DFT results

* ordered Ge0.2Si0.8C [R3m, #160]: DFT-PBEsol calculated band-gap energy 1.8 eV
* rock-salt NaCl [Fm-3m], on the lattice of AgCl: GW (G0W0 from PBE) calculated band-gap energy 8.3 eV [measured: unstrained NaCl (Fm-3m): band gap 9.0 eV]